First-principles data

At the SevenNet-l3i5 (machine-learned potential) level, ScAl$_{2}$InO$_{6}$ (scandium aluminum indium oxide) (R3, no. 146) shows a compression modulus of 174 GPa. At the PBE level, the (100) surface of LaFe$_{2}$Si$_{2}$ (lanthanum iron silicide) (I4/mmm, no. 139) (6.1 Å thick) (remark: doubtful) shows a surface energy of 2.03 J m⁻². When bulk LaTe (NaCl type, Fm-3m) is measured, the band gap is 0 eV (a metal, no gap). At the r²SCAN level, the (110) surface of rock-salt LaTe (Fm-3m) (11.3 Å film) shows a theoretical band gap E$_{g}$ of 0.00 eV. At the r²SCAN level, S$_{\mathrm{N}}$ (site 2 of 8) in TiGe$_{3}$Si$_{2}$N$_{8}$ (Pm, no. 6) (on 1 of 24 sublattice sites) (remark: doubtful: it includes the strain energy of another functional's geometry) shows an energy of substitution of 2.60 eV. According to PBE+D3, a sheet of Bi2Te3 (R-3m) (1 layer) has an enthalpy of formation of -0.18 eV per atom. When BaGe2 (I41/amd) is measured, the volume is 27.76 Å³/atom (diffraction). According to PBEsol, ThSi2-type BaGe$_{2}$ (I4$_{1}$/amd, no. 141) has a volume of 27.3 Å3/atom. At the PBEsol level, VCoSi (F-43m) shows an electron effective mass of 0.35 m₀. At the PBEsol level, a neutral B-on-Zn antisite in Mg6Zn2BN (P4/mmm) (40-atom cell) shows a DOS near E$_{F}$ (about ±0.4 eV) of 0.323 states/eV per atom. According to r²SCAN, the (010) surface of MnP-type PdSi (13.8 Å thick) has a DOS near E$_{F}$ (about ±0.2 eV) of 0.329 states/eV per atom. At the PBE level, the (100) surface of WIrO$_{4}$ (tungsten iridium oxide) (Cmmm, no. 65) (13.2 Å thick) shows a surface energy of 1.58 J m⁻². At the PBEsol level, Mn2InB2 (Cmmm) shows a DOS near E$_{F}$ (about ±0.4 eV) of 0.730 states/eV per atom. According to r²SCAN+D3(BJ), the (001) surface of rock-salt GeC (15.2 Å thick) has a DOS near E$_{F}$ (about ±0.2 eV) of 0.377 states/eV per atom. At the PBE level, In4PAs2Sb (Pmm2) shows a volume of 30.4 Å3/atom. According to RPBE, Al6As5P (P31m) has an enthalpy of formation of -0.53 eV per atom. At the PBEsol level, Gd3InN (Pm-3m) (remark: doubtful) shows a DOS near E$_{F}$ (about ±0.4 eV) of 0.995 states/eV per atom and a near-E$_{F}$ spin polarization of -61.00 %. According to AM05, the (100) surface of ordered Mg$_{0.5}$Zn$_{0.5}$O (C2/m, no. 12) (6.4 Å thick) (remark: doubtful: it includes the strain energy of another functional's geometry) has a surface energy of 1.05 J m⁻².